Computed values

GeSeS (Pnna) by vdW-DF-cx -> formation energy -0.26 eV atom⁻¹
CdGe2I6 (R-3) by r2SCAN+rVV10 -> modulus of elasticity in shear 10 GPa, elastic modulus (E) 24 GPa
Ga3AlN4 (P-43m) by HSE06 -> calculated energy gap 3.63 eV [measured: Ga3AlN4 (alloy, P63mc): band gap 3.95 eV (film, 106 nm, 300 K, spectroscopic ellipsometry)]
gamma-Bi2MoO6 by r²SCAN -> density 8.08 g/cm3, energy above the lowest-energy combination of other phases -18 meV atom⁻¹, cohesive energy of the solid 4.77 eV atom⁻¹ [measured: density 8.26 g/cm³ (γ, koechlinite, pycnometry)]
(321)-oriented PtZn4 surface (Im-3m) by r²SCAN -> E_vac − E_F 4.21 eV
1T-GeS2 (P-3m1) by HSE06+D3 -> frequency of the highest optical mode at Γ calculated with the HSE06 hybrid functional, neglecting LO–TO splitting 417 cm⁻¹, HSE06-calculated ratio of the strongest infrared line's strength to the summed strength of all lines 94 %, integrated molar absorption coefficient of the strongest IR line at the HSE06 level 1391 km/mol per formula unit, volume-normalised total infrared band strength at the HSE06 level 26.37 km/mol per Å³, position of the strongest IR peak (HSE06) 233 cm⁻¹
GeF2 (P212121) by r2SCAN+D4 -> density 3.91 g/cm3, energy above the lowest-energy combination of other phases 11 meV atom⁻¹ [measured: density 3.64 g/cm³ (orthorhombic, 298 K)]
Mg5Pd5Sb (P3m1), temperature: 300 by self-consistent phonons (a learned potential corrected by r2SCAN+rVV10, on DFT's structure as the potential relaxed it when warm) -> lowest static phonon frequency in the supercell at 300 K (SCPH, r2SCAN-corrected potential) 32 cm⁻¹, SCPH static frequency of the lowest cell-doubling phonon at 300 K with an r2SCAN-corrected MLIP 32 cm⁻¹, static SCPH frequency of the lowest zone-center optical mode at 300 K using an r2SCAN-corrected MLIP 55 cm⁻¹, lattice anharmonicity σ for thermal plus zero-point displacements at 300 K by SCPH with an r2SCAN-corrected machine-learning force field 0.21, mean atomic volume at 300 K by SCPH with an r²SCAN-corrected machine-learned force field 17.17 Å³ per atom, vibrational contribution to the free energy at 300 K by SCPH with an interatomic potential corrected to the r2SCAN level -20.0 meV atom⁻¹
In2AlS4 (Fd-3m) by r²SCAN -> bulk modulus B 75 GPa
Pt2IrTe4 (R-3m) by r2SCAN+rVV10 -> modulus of elasticity in shear 27 GPa, elastic modulus (E) 72 GPa
Cs8Ga27Sb19 (R3), (3-2-12) surface by r2SCAN+rVV10 (remark: may be polar) -> specific surface energy 0.68 J/m²
WS2 (P63/mmc) by HSE06+D3 -> frequency of the highest optical mode at Γ calculated with the HSE06 hybrid functional, neglecting LO–TO splitting 471 cm⁻¹, HSE06-calculated scattering efficiency S of the strongest Raman band above 50 cm⁻¹ 2475.7 10⁻⁹ per cm and steradian, area of the dominant Raman line normalised to that of the whole spectrum, from the HSE06 hybrid functional 53 %, total Raman scattering efficiency above 50 cm⁻¹ (HSE06, LO modes excluded) 4671.5 10⁻⁹ per cm and steradian [measured: highest zone-centre phonon 438.3 cm⁻¹ (powder, 300 K, infrared reflectance)]
Mn3Fe2As2S (I4/mmm) by r²SCAN -> modulus of elasticity in shear 47 GPa, elastic modulus (E) 121 GPa
MoO3 (C2) by r2SCAN+U, at 0 K, by one route -> P_s 96.7 μC cm⁻²
GaCrVO4Cl (P-1) by r2SCAN+U -> formation energy -2.17 eV atom⁻¹
Mn2TiO6 (C2/m) by r2SCAN+U, with HSE06's ε∞ -> highest Γ-point phonon frequency including LO–TO splitting 817 cm⁻¹, birefringence in the static limit 2.67